DFT results

When the scandium aluminum gallium nitride Sc2AlGa3N6 in Cm is calculated with LDA (remark: doubtful: it includes the strain energy of another functional's geometry), the E_form is -1.10 eV/atom.
When argutite (GeO2) is calculated with HSE06, the calculated VBM–CBM gap is 3.69 eV. When it is measured, the band gap is 4.68 eV (rutile, 10 K, optical absorption).
We ran r2SCAN on the barium lanthanum niobium oxide Ba2LaNbO6 in C2/m (-2.4% biaxial strain in the (010) plane, other dimensions held) and found that its mean nearest-neighbour (NN) spacing is 2.141 Å, its shortest La nearest-neighbour distance is 2.332 Å and its longest La bond length in the first coordination shell is 2.355 Å.
When the strontium titanium iron oxide Sr2TiFeO6 in Fm-3m is calculated with PBEsol, the calculated VBM–CBM gap is 0.00 eV.